| Crystal | Space group | System | Functional | Calculated energy band gap [eV] | lab value |
|---|---|---|---|---|---|
| AlGaNi4ScTi | Imm2, no. 44 | - | DFT-HSE06 | 0.00 | - |
| Pd-Hg compound PdHg | P213, no. 198 | - | HSEsol+SOC | 0.00 | - |
| MgTe2 (magnesium telluride) | Pnnm, no. 58 | (010) slab, 14.1 Å thick film | HISS+SOC | 1.68 | - |
| Ru-Ir-Co compound RuIr4Co3 | P4/mmm, no. 123 | (110) slab, 7.5 Å thick film | DFT-PBEsol | 0.00 | - |
| Ca2PtAu | P4/mmm | - | DFT-PBEsol | 0.00 | - |
| Ag6AsPSe8 | Pm, no. 6 | - | GW (G0W0@r²SCAN) | 1.05 | - |
| W3Si4 (tungsten silicide) | I4/mmm, no. 139 | - | DFT-PBEsol | 0.00 | - |
| B1 CTa(001) surface | - | 6.7 Å thick film | DFT-r2SCAN | 0.00 | - |
| Zr-Nb-Fe compound ZrNbFe4 | F-43m, no. 216 | - | PBEsol+DMFT | 0.00 | - |
| HfNb3C2N2 | Cm | - | DFT-HSE06 | 0.00 | - |
| Y4InS3 (yttrium indium sulfide) | I4/mmm, no. 139 | - | r²SCAN+D3(BJ) | 0.00 | - |
| SrNiO3 | P63mc | (10-10) surface, 13.9 Å film | DFT-HSE06 | 3.15 | - |
| Sc-Nb-Zn compound Sc2NbZn | P4/mmm, no. 123 | - | N12 | 0.00 | - |
| As4Rh4SeTe3 | R3, no. 146 | - | DFT-HSE06 | 0.90 | - |
| Ca-Y-Ag compound Ca2Y4Ag3 | Amm2, no. 38 | - | WC | 0.00 | - |
| V3Mo3Sb2 (vanadium molybdenum antimonide) | R32, no. 155 | (10-10) slab, 4.1 Å thick film | r²SCAN+SOC | 0.00 | - |
| Au-Ag-Cu compound Au2Ag3Cu2 | Cmmm, no. 65 | (100) slab, 10.2 Å thick film | HSE03 | 0.00 | - |
| LaIrGe (lanthanum iridium germanide) | P213, no. 198 | (001) slab, 9.7 Å thick film | HSEsol+SOC | 0.00 | bulk LaIrGe (tI12 (LaPtSi), I41md): band gap = 0 eV (a metal, no gap) |
| W2S3Te | Cm | - | r²SCAN+D3(BJ) | 0.95 | - |
| PbHfO3 (lead hafnium oxide) | Ima2, no. 46 | - | DD-RSH-CAM | 3.94 | PbHfO3 (perovskite, Pbam): band gap = 3.4 eV (optical measurement) |
| GeO2 | Pna21 | (010) surface, 10.8 Å film | DFT-r2SCAN | 2.87 | bulk GeO2 (rutile, P42/mnm): band gap = 4.68 eV |
| Cs2SeO3 | P-3m1 | - | DFT-HSE06 | 5.53 | - |
| La6P5S(010) surface | C2/m, no. 12 | 18.9 Å thick film | HSE03 | 0.00 | - |
| TiZr2TaSe8 (titanium zirconium tantalum selenide) | P2/m, no. 10 | - | r²SCAN+D3(BJ) | 0.00 | - |